rhombohedral Fe3Co [R-3m, rhombohedral], under uniaxial strain of +0.5% in the [11-20] direction by PET-OMat-S (machine-learned potential) -> cell volume per atom 11 Å³/atom
monoclinic AgH4YO4 [P2/m, monoclinic] by MACE-MPA-0+D3(BJ) (machine-learned potential) -> cell volume per atom 11 Å³/atom
monoclinic Na4SnO3 [Cc, monoclinic] by DFT-PBEsol -> cell volume per atom 17 Å³/atom
PHF2 [P212121], at 1.5 GPa by DFT (LDA) -> cell volume per atom 10 Å³/atom
rhombohedral Li2Br3 [R-3c, rhombohedral], P = 4 GPa by DFT-PBE -> cell volume per atom 21 Å³/atom
monoclinic ScInGa2Al2N6 [Cm, monoclinic], +1% isotropic strain within the (100) plane by DFT-r2SCAN -> cell volume per atom 12 Å³/atom
tetragonal Cu3Ag3Sn2 [P4mm, tetragonal] by DFT-PBE -> cell volume per atom 17 Å³/atom
rhombohedral Sc2InAl2N5 [R-3m, rhombohedral] by PET-MAD-S 1.6+D3(BJ) (machine-learned potential) -> cell volume per atom 10 Å³/atom
orthorhombic TaNbP2 [Imm2, orthorhombic] by DFT-r2SCAN -> cell volume per atom 16 Å³/atom
monoclinic WO3 [P21/c, monoclinic], +1.2% isotropic strain within the (100) plane by MACE-MPA-0 (machine-learned potential) (remark: doubtful) -> cell volume per atom 15 Å³/atom [measured: unstrained WO3 (P21/c): volume = 13.22 Å³/atom (diffraction)]
tetragonal BaCaHfZrO6 [I-4, tetragonal], -0.5% isotropic strain within the (100) plane by DFT-r2SCAN -> cell volume per atom 14 Å³/atom
In3Au5O4 [C2/m] by PBE+D4 -> cell volume per atom 20 Å³/atom
layered LiCoO2 [R-3m, rhombohedral] by vdW-DF2 -> cell volume per atom 9 Å³/atom [measured: volume = 8.06 Å³/atom (diffraction)]
Ge3C [R3m] by GFN1-xTB (tight binding) -> cell volume per atom 19 Å³/atom
tetragonal LuTaO4 [P-4m2, tetragonal], P = 3 GPa by DFT-PBEsol (remark: doubtful) -> cell volume per atom 11 Å³/atom [measured: LuTaO4 (P2/c) at ambient pressure: volume = 11.92 Å³/atom (diffraction)]
trigonal Sb2PCl [P3m1, trigonal] by rev-vdW-DF2 -> cell volume per atom 26 Å³/atom